crystal, symmetry, experiment, method, remark, result
Ni2Mo3O8, P6_3mc, "a = 5.747, c = 9.863 Å (15 K, neutron powder diffraction)", revTPSS, -, lattice parameter a 5.728 Å; length of lattice vector c 9.948 Å
VMoO5, P4/n, band gap = 1.6 eV (photoacoustic spectroscopy), B3LYP, -, computed E_g^dir 3.50 eV
Ca2ZnSi2O7, P-421m, "refractive index = 1.657 (at 589 nm, along c)", HSE06+D3, "of the electrons alone, at long wavelengths", real part of the refractive index 1.67; birefringence Δn 0.00721
GdSi, Pnma, -, DFT (PBE), -, E_form -0.81 eV per atom